At the PET-MAD-S 1.6 (machine-learned potential) level, monoclinic LaMgHfAs3 (space group P21/m, no. 11) shows a GH of 34.36 GPa, an aggregate Young's modulus Y (VRH) of 87.58 GPa, a polycrystalline Poisson's ratio ν (Hill average) of 0.274, a longitudinal acoustic velocity (polycrystalline average) of 4.075 km s⁻¹, an isotropic aggregate VS of 2.272 km s⁻¹ and a Debye temperature derived from elastic moduli of 262.8 K.

At the DFT-r2SCAN level, YSb2O4Cl (space group P4/mmm) shows a volume per atom of 15.6 Å3/atom.

At the DFT-r2SCAN level, Cu2Ni3Sn2 (space group C2/m) (at 6 GPa) shows a unit-cell edge length a of 11.14 angstrom, a unit-cell edge length b of 3.976 angstrom, a lattice constant c of 4.824 angstrom, a ρ of 8.581 g cm⁻³, a nearest-neighbor distance averaged over all atoms of 2.409 angstrom and a shortest center-to-vertex distance in the Cu coordination polyhedron of 2.366 angstrom.

According to MS-B86bl, tetragonal MoCo5Si4 (space group P4/mmm, no. 123) has a magnetic moment of 0.40 μ_B/atom.

In experiments on unstrained Co2FeSi (L2_1 full Heusler, Fm-3m), the ordered moment is 2.6 μB (for Fe, 300 K, XMCD at L2). According to DFT-PBEsol, Co2FeSi (space group Fm-3m) (+3% uniaxial strain along [111], other dimensions held) has a DOS within ~0.2 eV of EF of 1.219 states/eV per atom, a mean Fermi velocity ⟨vF⟩ of 2.085 10⁵ m/s, a spin polarisation near the Fermi level of -69.69 %, a largest local magnetic moment (spin contribution) of 2.720 μ_B, a magnetocrystalline anisotropy per atom (positive favours an easy axis over an easy plane) of 0.029 meV/atom and a Ku of 0.420 MJ/m³.

At the DFT-r2SCAN level, tetragonal CoIr4Zn (space group P4/mmm, no. 123) shows a volume per atom of 13.6 Å3/atom.

According to DFT-PBEsol, Mn3B (space group I-42m) has a heat of formation of -0.36 eV/atom.

According to DFT-PBEsol, Mg2KAlTe4 (space group I-42m) (remark: doubtful: it relaxed to a cell whose proportions differ from the given one's by over 8%) has an electron band mass of 0.18 m_e.

According to SCAN+rVV10, tetragonal Li2CaAsP (space group I4mm, no. 107) has a calculated Eg of 0.00 eV.

According to DFT-r2SCAN, Ba2HfFeO6 (space group Fm-3m) has a DOS within ~0.2 eV of EF of 0.150 states/eV per atom, a spin polarisation near the Fermi level of 100 % and a largest local magnetic moment (spin contribution) of 3.541 μ_B.

According to DFT-HSE06, triclinic ZnInGaSe3Te (space group P1, no. 1) has a calculated minimum direct band gap of 1.955 eV and a hole effective mass mh* harmonically averaged over directions of 0.341 m_e.

At the DFT-PBEsol level, Zr3In2 (space group R-3m) shows a volume per atom of 21.8 Å3/atom.